Computed values

PBEsol gives Mg4Sn3 [Immm] (at 1.5 GPa) a density of states within about 0.2 eV of the Fermi energy of 0.396 states/eV per atom.

BEEF-vdW gives GaBiTe2 [P-1] (remark: doubtful: it includes the strain energy of another functional's geometry) an E_f of -0.06 eV/atom.

r²SCAN predicts that Zr5Ru4In [P4/mmm] has a ρ_calc of 8.851 g/cc, a mean distance to the closest neighbouring atom of 2.845 angstrom, a length of lattice vector a of 3.244 angstrom, a cell length c of 17.39 angstrom and an average first-shell bond length around the Zr site of 2.974 angstrom.

N12 gives open-framework Si (Si24) [Cmcm] a computed lowest direct bandgap of 0.629 eV. In experiments on it, the smallest direct gap is 1.51 eV (single crystal, optical absorption).